At the HSE06 level, Mg$_{3}$BiSb (magnesium bismuth antimonide) (space group P3m1) shows a calculated least direct gap of 1.04 eV.
At the r2SCAN level, Pb2ScSbO6 (space group Fm-3m) shows a calculated least direct gap of 3.25 eV.
According to PBE, Na2MnO3 (space group C2/m) has a calculated least direct gap of 1.76 eV.
According to HSEsol, Mg$_{2}$BeP$_{2}$ (magnesium beryllium phosphide) (space group P2$_{1}$/c) has a calculated least direct gap of 1.74 eV, a density of 2.39 g/cm³ and an energy above competing phases of 70 meV/atom.
At the HSE06 level, NaAuBr$_{4}$ (sodium gold bromide) (space group P-42c) shows a calculated least direct gap of 2.34 eV, a density of 4.11 g/cm³ and an energy above competing phases of 9 meV/atom.
Experiment gives BaS3 (P-421m) an optical gap of 2.6 eV (give or take 0.1, at room temperature, from a Tauc plot of transmittance, on a polycrystalline film). According to HSE06, BaS$_{3}$ (barium trisulfide) (space group P-42$_{1}$m) has a calculated least direct gap of 2.47 eV.
According to HSE06, K3LuBr6 (space group C2/c) has a calculated least direct gap of 5.50 eV.
According to HSE06, CsKSnI$_{6}$ (cesium potassium tin iodide) (space group P3) has a calculated least direct gap of 1.26 eV.
At the HSEsol level, Al$_{2}$AsP (space group Pmc2$_{1}$) shows a calculated least direct gap of 2.38 eV, a density of 3.11 g/cm³ and an energy above competing phases of 8 meV/atom.
At the HSEsol level, CuZn2BS4 (space group I-42m) shows a calculated least direct gap of 3.29 eV, a density of 4.20 g/cm³ and an energy above competing phases of 20 meV/atom.
According to HSE06, AgBr$_{9}$ (silver bromide) (space group C2) has a calculated least direct gap of 1.93 eV.
According to HSE06, B$_{2}$BeO$_{4}$ (space group Cc) has a calculated least direct gap of 9.85 eV, a density of 3.18 g/cm³ and an energy above competing phases of 30 meV/atom.
According to HSE06, CsTl$_{3}$Br$_{4}$ (cesium thallium bromide) (space group R-3m) has a calculated least direct gap of 3.54 eV.
When Li4SiS4 (orthorhombic, Pnma) is measured, the density is 1.864 g/cm³ (calculated from X-ray cell). According to r2SCANh, Li4SiS4 (space group I-42m) has a calculated least direct gap of 5.18 eV, a density of 1.74 g/cm³ and an energy above competing phases of 54 meV/atom.
According to r2SCAN, K$_{2}$Ga$_{3}$Te$_{4}$ (potassium gallium telluride) (space group C2/m) has a calculated least direct gap of 0.97 eV.
At the r2SCAN+rVV10 level, FeHMnO$_{4}$ (space group P2) shows a calculated least direct gap of 1.38 eV.